Calculated properties

Task: estimate the MS2 result for TaW3CN3 (Cm).
Answer: mean density of states in a window of roughly ±0.2 eV centred on E_F 0.489 states/eV per atom

Task: estimate the DFT (PBE) result for Ta2TiNbV2C4 (Pm).
Answer: theoretical density 9.130 g/cm3, mean nearest-neighbor separation 2.126 Å, lattice constant a 5.339 Å, lattice constant b 3.084 Å, c lattice constant 7.423 Å and lattice angle β of the conventional cell 103.8 degrees

Task: estimate the DFT (PBE) result for Mn2HgSn2 (Cmce).
Answer: average volume per atom 19.4 Å^3/atom

Q: What does DFT (LDA) give for L12 Ni3Fe (Pm-3m) (+3% biaxial strain in the (001) plane, other dimensions held) (remark: doubtful)?
A: The ⟨v_F⟩ is 2.653 10⁵ m/s.

Q: What does DFT (PBEsol) give for Ti2CoNiSi2 (Amm2) ((010) in-plane biaxial strain of +1.5%)?
A: The mean density of states in a window of roughly ±0.4 eV centred on E_F is 0.733 states/eV per atom, the energy difference ΔE with respect to the unstrained lattice is 6.103 meV/atom and the average in-plane stress (tensile positive) is 4.987 GPa.

Task: estimate the DFT (PBEsol) result for AgLu2Ge2 (P4/mbm) (remark: without LO-TO splitting).
Answer: highest phonon wavenumber at q = 0 (without LO–TO splitting) 231 cm⁻¹

Task: estimate the MS2 result for TaNbC2 (C2) (remark: doubtful: it includes the strain energy of another functional's geometry).
Answer: total energy with respect to the C2/m-ordered phase 0.212 meV/atom

Task: estimate the DFT (PBEsol) result for spinel Sn3N4 (Fd-3m).
Answer: electron effective mass 0.10 m₀

Q: What does DFT (LDA) give for WMoSe2Te2 (P-6m2) (+1% uniaxial strain along [11-20])?
A: The theoretical E_gap is 0.63 eV.

Q: What does GFN1-xTB (tight binding) give for B2NP (R3m) (+1% biaxial strain in the (0001) plane)?
A: The energy difference ΔE with respect to the unstrained lattice is 2.530 meV/atom and the average in-plane stress (tensile positive) is 4.468 GPa.

Q: What does GFN1-xTB (tight binding) give for a sheet of NbS2 (remark: without LO-TO splitting)?
A: The highest phonon wavenumber at q = 0 (without LO–TO splitting) is 348 cm⁻¹.

Q: What does PET-MAD-S 1.6 (machine-learned potential) give for OsGe (P2_13)?
A: The lowest optical phonon frequency at Γ (imaginary shown as negative) is 102.6 cm⁻¹.

Task: estimate the PET-MAD-S 1.6 (machine-learned potential) result for CaPb2Sb2 (P-3m1).
Answer: elastic stiffness coefficient c11 45.91 GPa, elastic stiffness coefficient c12 48.64 GPa, elastic stiffness coefficient c13 25.26 GPa, elastic stiffness coefficient c33 48.56 GPa and elastic stiffness coefficient c44 14.84 GPa

Task: estimate the DFT (r2SCAN) result for rock-salt SnSe.
Answer: speed of sound (longitudinal, polycrystalline) 4.002 km s⁻¹, S-wave velocity of the polycrystalline material 2.302 km s⁻¹ and θ_D from the mean sound velocity 252.9 K
When SnSe (Pnma) is measured, the transverse speed of sound is 1250 m/s, or 1.25 km/s (ultrasonic pulse echo). When SnSe (orthorhombic, Pnma) is measured, the Debye temperature is 210 K (80 K). When SnSe (α, Pnma) is measured, the longitudinal speed of sound is 2717 m/s.

Task: estimate the DFT (PBE) result for ScAlAs2 (I4_1/amd).
Answer: mean density of states in a window of roughly ±0.2 eV centred on E_F 0.193 states/eV per atom and structural energy difference relative to the P4/mmm form 19.25 meV/atom

Q: What does DFT (r2SCAN) give for CuNiCrF6 (P321)?
A: The max. atomic spin moment m_s is 3.040 μ_B.

Q: What does PET-OMAD-S (machine-learned potential) give for ZnIn2Se4 (I-4) ((001) in-plane biaxial strain of +1%)?
A: The lowest optical phonon frequency at Γ (imaginary shown as negative) is 66.75 cm⁻¹.

Q: What does HSE06@PBE give for Mg2ZnO3 (P-6m2) ((0001) in-plane biaxial strain of -0.5%)?
A: The theoretical lowest direct bandgap is 4.272 eV.

Task: estimate the mBJ result for HgZn2O3 (Cm).
Answer: theoretical lowest direct bandgap 0.939 eV

Task: estimate the DFT (PBE) result for β-Y2Si2O7.
Answer: theoretical density 3.920 g/cm3, mean nearest-neighbor separation 1.756 Å, lattice constant a 6.914 Å, lattice constant b 9.063 Å, c lattice constant 4.782 Å and lattice angle β of the conventional cell 102.0 degrees
In the lab, it shows a density of 4.02 g/cm³ (β, theoretical (X-ray) density) and a = 6.873, b = 8.97, c = 4.718 Å (298 K, on the paper's own axes).

Q: What does DFT (PBEsol) give for TiGeO4 (P2_1/c) (under uniaxial strain of -1.5% in the [100] direction) (remark: without LO-TO splitting)?
A: The highest phonon wavenumber at q = 0 (without LO–TO splitting) is 800 cm⁻¹.

Q: What does WC give for Ta2O5 (I4/mmm)?
A: The average volume per atom is 18.8 Å^3/atom.
When Ta2O5 (Pmmm) is measured, the volume is 12.73 Å³/atom (diffraction).

Task: estimate the SevenNet-l3i5 (machine-learned potential) result for pyrochlore Y2Mn2O7 ((001) in-plane biaxial strain of -1.5%).
Answer: average volume per atom 11.3 Å^3/atom
In experiments on unstrained Y2Mn2O7 (Fd-3m), the volume is 11.06 Å³/atom (298 K, diffraction).

Q: What does DFT (LDA) give for TiTaCoAl5 (P4/mmm)?
A: The lowest optical phonon frequency at Γ (imaginary shown as negative) is 54.39 cm⁻¹.